First-principles data

We ran PBEsol on KNaSr2Br6 (R3) and found that its incompressibility is 19 GPa.

We ran PBEsol on HfZr3Pt2 (P4mm) and found that its incompressibility is 154 GPa.

We ran PET-OMat-S (machine-learned potential) on Cd7S4Te3 (R3m) and found that its incompressibility is 42 GPa.

We ran PBEsol on Ag2LaYSe4 (P2/m) and found that its incompressibility is 65 GPa.

We ran PBEsol on SnGeSi2O8 (Cmm2) and found that its incompressibility is 244 GPa.

When Ti6Ga2BC (C2/m) is calculated with PET-OMAD-S (machine-learned potential), the incompressibility is 134 GPa.

We ran r2SCAN on alpha2-Ti3Al and found that its incompressibility is 122 GPa. Experimentally, it has a bulk modulus of 113 GPa.

When ZrSiC2 (Pmn21) is calculated with PET-OMAD-S (machine-learned potential), the incompressibility is 201 GPa.

When Cu4AgIn (Cmmm) is calculated with PBEsol, the incompressibility is 134 GPa.

We ran PET-OMAD-S+D3(BJ) (machine-learned potential) on Cd4Zn2Se3STe2 (C2) and found that its incompressibility is 57 GPa.

We ran PET-MAD-S 1.6 (machine-learned potential) on MgCdZnS3 (Imm2) and found that its incompressibility is 64 GPa.

We ran PBEsol on Ir3Al5 (P2/m) and found that its incompressibility is 131 GPa.

We ran PBEsol on Ag2CdPbS4 (I-42m) and found that its incompressibility is 59 GPa.

We ran PBEsol on CaNiZnSi2 (I-4m2) and found that its incompressibility is 102 GPa.

We ran PBEsol on Mg2CdHgSSe3 (Amm2) and found that its incompressibility is 51 GPa.

When Ga2SiTe (I-42d) is calculated with PET-OMAD-S+D3(BJ) (machine-learned potential), the incompressibility is 61 GPa.